Cu3Se2 [No. 113]; DFT-r2SCAN; formation enthalpy: -0.2 eV atom⁻¹; vs lab value: formation enthalpy -96.8 kJ/mol (298 K)
HoRhIn [No. 189]; DFT-r2SCAN; formation enthalpy: -0.9 eV atom⁻¹
Pd3HgPbSe2 [R-3m]; DFT-r2SCAN; formation enthalpy: -0.4 eV atom⁻¹
Mg2SnSiP4 [I-4]; DFT-r2SCAN; formation enthalpy: -0.5 eV atom⁻¹
half-Heusler LiBeSb; HSE06+D3; formation enthalpy: -0.4 eV atom⁻¹
Cs2Sr3Cl8 [No. 12]; DFT-r2SCAN; formation enthalpy: -2.6 eV atom⁻¹
Th4PdAg [I422]; DFT-r2SCAN; formation enthalpy: -0.3 eV atom⁻¹
CsNaS [No. 129]; DFT-r2SCAN; formation enthalpy: -1.3 eV atom⁻¹
Ce3In [No. 221]; r2SCAN+rVV10; formation enthalpy: -0.3 eV atom⁻¹
Zr6FeAl2 [No. 189]; DFT-PBEsol; formation enthalpy: -0.3 eV atom⁻¹
Sr4V4O11 [No. 166]; DFT-r2SCAN; formation enthalpy: -2.9 eV atom⁻¹
HoRh6Sb4 [No. 187]; DFT-r2SCAN; formation enthalpy: -0.6 eV atom⁻¹
Y2InSe [No. 63]; r2SCAN+rVV10; formation enthalpy: -1.4 eV atom⁻¹
tetragonal NaTaO3; DFT-r2SCAN; formation enthalpy: -2.9 eV atom⁻¹; vs lab value: NaTaO3 (orthorhombic perovskite, Pnma): formation enthalpy -1378 kJ/mol (powder, 298 K, oxide melt solution calorimetry with thermochemical cycle)
CaMn2Ge2 [I4/mmm]; DFT-r2SCAN; formation enthalpy: -0.5 eV atom⁻¹
MgNiSi2O6 [C2/c]; DFT-r2SCAN; formation enthalpy: -2.7 eV atom⁻¹